CdI2-type PtSe2, at a pressure of 0.5 GPa by LDA -> atomic volume 19.2 Å^3/atom; vs observed: PtSe2 (P-3m1) at ambient pressure: volume 20.18 Å³/atom (diffraction)
cubic Ag4Pt (Im-3m) by PET-OMat-S (machine-learned potential) -> atomic volume 22.9 Å^3/atom
trigonal HgCd5Se6 (P-3m1), at a pressure of 2 GPa by LDA -> atomic volume 21.5 Å^3/atom
SiO2 (P6222), at 4 GPa by r2SCAN -> atomic volume 13.3 Å^3/atom; vs observed: SiO2 (P6222) at ambient pressure: volume 13.23 Å³/atom (diffraction)
Cs2AgBiI6 (P4/mmm) by PBEsol -> atomic volume 43.4 Å^3/atom
rutile HfO2 by BLYP -> atomic volume 13.1 Å^3/atom; vs observed: HfO2 (P21/c): volume 11.53 Å³/atom (diffraction)
tetragonal Al3CuNiCo (P4mm) by PET-OMat-S (machine-learned potential) -> atomic volume 12.3 Å^3/atom
monoclinic TaLaO4 (C2/c) by PET-OMat-S (machine-learned potential) -> atomic volume 14.1 Å^3/atom; vs observed: TaLaO4 (Cmc21): volume 13.70 Å³/atom (diffraction)
trigonal Sn3S2Se (P-3m1) by LDA -> atomic volume 24.0 Å^3/atom
tetragonal ordered InP0.5As0.5 (P-4m2) by PBE -> atomic volume 28.0 Å^3/atom
NaRbSn2I6 (P4/mmm) by PBE+D3(BJ) -> atomic volume 49.2 Å^3/atom
rhombohedral InBi3S3Se3 (R3m), biaxially strained by -1% in the (001) plane by PBE+D3(BJ) -> atomic volume 25.8 Å^3/atom
cubic ordered InSb0.25As0.75 (P-43m), biaxially strained by +1% in the (001) plane by PBEsol -> atomic volume 29.8 Å^3/atom
hexagonal SbSe (P63/mmc) by PBEsol -> atomic volume 24.4 Å^3/atom
CdSnZn2O4 (Imm2) by PBEsol+D3 -> atomic volume 14.5 Å^3/atom
rhombohedral NbZrSiN (R3m) by PBE -> atomic volume 14.9 Å^3/atom
monoclinic VTiO4 (Pc), biaxially strained by -3% in the (010) plane by PBEsol -> atomic volume 9.8 Å^3/atom
bcc Nb by PBE -> atomic volume 18.1 Å^3/atom; vs observed: volume 18.56 Å³/atom (diffraction)
orthorhombic Sc2O3 (Pbcn) by PET-MAD-S 1.6+D3(BJ) (machine-learned potential) -> atomic volume 11.2 Å^3/atom; vs observed: Sc2O3 (Ia-3): volume 11.89 Å³/atom (296 K, diffraction)
tetragonal SrH2GeO4 (I-42d) by r2SCAN -> atomic volume 11.3 Å^3/atom
rhombohedral Zn5MgO6 (R3), biaxially strained by -3% in the (10-10) plane by MACE-MPA-0+D3(BJ) (machine-learned potential) -> atomic volume 11.8 Å^3/atom
Ge3Si3N8 (Pm), +1.5% biaxial strain in the (001) plane by MACE-MPA-0+D3(BJ) (machine-learned potential) -> atomic volume 11.6 Å^3/atom
rhombohedral GaIn4P2Sb3 (R3m), +2.4% [0001] uniaxial strain by PET-OMat-S (machine-learned potential) -> atomic volume 31.4 Å^3/atom
trigonal ordered MgS0.625Se0.375 (P3m1) by r2SCAN -> atomic volume 24.0 Å^3/atom